CaPb$_2$S$_3$ (space group P$\bar{3}$m1, No. 164) by TASK (remark: doubtful) -> effective mass of electrons 0.58 m₀
Sn2Ge3C5Si2 (space group P1) by SevenNet-0 (machine-learned potential) -> Voigt–Reuss–Hill shear modulus 43.47 GPa, VRH Young's modulus 114.9 GPa, maximum phonon frequency at Γ (simulation cell) 872.0 cm-1, ν$_{VRH}$ 0.322, longitudinal wave speed c$_L$ in a polycrystal 5.497 km/s, aggregate shear-wave velocity V$_S$ 2.817 km/s
TiRuAl2 (space group P4/mmm) by r²SCAN -> elastic constant C$_{13}$ 110.2 GPa, elastic constant C$_{33}$ 197.7 GPa, elastic constant C$_{44}$ 111.5 GPa, ν$_{VRH}$ 0.250, longitudinal wave speed c$_L$ in a polycrystal 6.939 km/s, aggregate shear-wave velocity V$_S$ 4.006 km/s
Ca2AgZn3 (space group R-3m) by GGA-PBEsol -> B$_0$ 58 GPa
MnSrCs$_2$Br$_6$ (space group Fm$\bar{3}$m, No. 225) by r²SCAN+rVV10 (remark: doubtful) -> effective mass of electrons 1.57 m₀
NiGe (space group P4/nmm, No. 129) by r²SCAN+rVV10 -> V/N 12.8 Å^3/atom; vs measured: NiGe (Pnma): volume = 13.40 Å³/atom (diffraction)
VMo (space group Cmmm), on the lattice of VAl by r²SCAN -> average nearest-neighbor distance 2.642 Å, average distance from the Mo site to its 12 nearest neighbors 2.713 Å
MgP$_2$ (space group Pna2$_1$, No. 33) by GGA-PBEsol -> aggregate shear-wave velocity V$_S$ 3.204 km/s, elastic Debye temperature θ$_D$ 376.7 K
AlFeCuMo (space group P4mm, No. 99) by SevenNet-0 (machine-learned potential) (remark: doubtful: it relaxed to a cell whose proportions differ from the given one's by over 8%) -> elastic constant C$_{44}$ 78.90 GPa, ν$_{VRH}$ 0.375, longitudinal wave speed c$_L$ in a polycrystal 5.694 km/s, aggregate shear-wave velocity V$_S$ 2.546 km/s, elastic Debye temperature θ$_D$ 367.1 K
Ge2TiCl8 (space group C2/m) by r²SCAN+rVV10 -> ρ$_{calc}$ 2.797 g/cm3, average nearest-neighbor distance 2.356 Å, unit cell dimension a 11.52 Å, lattice constant b 8.484 Å, cell length c 7.811 Å, lattice angle β of the conventional cell 132.2 deg
TiSiTa$_2$C$_4$ (space group P2/m, No. 10), lattice parameters set to TiAlTa$_2$C$_4$ values by r²SCAN -> D(E) averaged from about 0.2 eV below to about 0.2 eV above E$_F$ 0.322 states/eV per atom
Zn$_4$Ca$_3$BaGe$_4$ (space group C2/m, No. 12) by GGA-PBEsol -> formation energy per atom -0.53 eV per atom
Li6NBr3 (space group P-3m1) by HSE -> formation energy per atom -1.19 eV per atom
Li$_2$NaSb (space group R3m, No. 160) by GGA-PBEsol -> effective mass of electrons 0.14 m₀
ZnMgTe$_2$ (space group R3m, No. 160), biaxially strained by +1.5% in the (0001) plane by GGA-PBEsol -> V/N 31.1 Å^3/atom
Bi$_2$Ba$_2$O$_2$Se$_3$ (space group C2/m, No. 12) by r²SCAN+D3(BJ) (remark: doubtful) -> harmonic mean of the directional hole effective masses 0.641 m₀
Al$_3$CuNiPt (space group P4mm, No. 99) by r²SCAN -> V/N 13.0 Å^3/atom
KClF$_2$ (space group P6$_3$/mmc, No. 194) by evGW0@PBEsol -> theoretical band gap 8.36 eV
V$_4$NbZr (space group F$\bar{4}$3m, No. 216) by HSE (remark: doubtful: it includes the strain energy of another functional's geometry) -> formation energy per atom 0.03 eV per atom
Zn$_3$PbS$_4$ (space group P$\bar{4}$3m, No. 215) by HSE -> theoretical direct gap E$_g$,dir 2.580 eV
Nb3WNi2Al6 (space group R3m) by GGA-PBEsol -> V/N 14.3 Å^3/atom
BiGaSr$_2$O$_6$ (space group C2/m, No. 12), lattice parameters set to Sr$_2$AuBiO$_6$ values by r²SCAN+D3(BJ) -> theoretical direct gap E$_g$,dir 1.049 eV
Zn$_5$Cd$_3$S$_6$Se$_2$ (space group P3m1, No. 156) by GGA-PBEsol -> wavenumber of the lowest-lying optical phonon at the Brillouin zone centre (negative if imaginary) 21.30 cm-1
SnGeSi$_4$ (space group Imm2, No. 44) by PET-OMat-S (machine-learned potential) -> Voigt–Reuss–Hill shear modulus 44.79 GPa, VRH Young's modulus 110.7 GPa, ν$_{VRH}$ 0.236, H$_V$ (empirical estimate) 6.764 GPa, longitudinal wave speed c$_L$ in a polycrystal 5.983 km/s, aggregate shear-wave velocity V$_S$ 3.517 km/s
Li$_2$TeSeO$_6$F$_2$ (space group Cm, No. 8) by HSE06+D3(BJ) -> Voigt–Reuss–Hill shear modulus 11.61 GPa, VRH Young's modulus 28.81 GPa, maximum phonon frequency at Γ (simulation cell) 1029 cm-1, enthalpy of mixing ΔH$_{mix}$ from the C2/m end members LiSeO$_3$F and LiTeO$_3$F 4.008 meV/atom, ν$_{VRH}$ 0.241
Cu3Au-type Ni$_3$Mn, ε_[110] = +1%, uniaxial by LDA (VWN) -> D(E) averaged from about 0.2 eV below to about 0.2 eV above E$_F$ 1.286 states/eV per atom, average band velocity magnitude at E$_F$ 2.172 10⁵ m/s, spin polarization around the Fermi energy 14.93 %, maximum atom-resolved spin moment 2.975 Bohr magnetons; vs measured: unstrained Ni3Mn (Pm-3m): ordered moment = 3.2 μB (for Mn, ordered alloy)
Cu$_2$W$_2$NbTa$_3$ (space group Pmm2, No. 25) by r²SCAN+rVV10 -> D(E) averaged from about 0.2 eV below to about 0.2 eV above E$_F$ 0.837 states/eV per atom
V$_2$TiC$_2$N (space group C2, No. 5) by HSE -> V/N 8.9 Å^3/atom
CuCd$_4$ (space group I4/mmm, No. 139), lattice parameters set to Au$_4$Cu values by BEEF-vdW -> D(E) averaged from about 0.2 eV below to about 0.2 eV above E$_F$ 0.342 states/eV per atom
NbTiMo2 (space group F-43m) by HSE -> theoretical band gap 0.00 eV
Rb2WOCl5 (space group I4mm) by r²SCAN -> V/N 27.1 Å^3/atom
CrVZr$_2$ (space group R$\bar{3}$m, No. 166), lattice parameters set to Zr$_2$VMo values by rev-vdW-DF2 -> net magnetic moment μ 0.39 Bohr magnetons per atom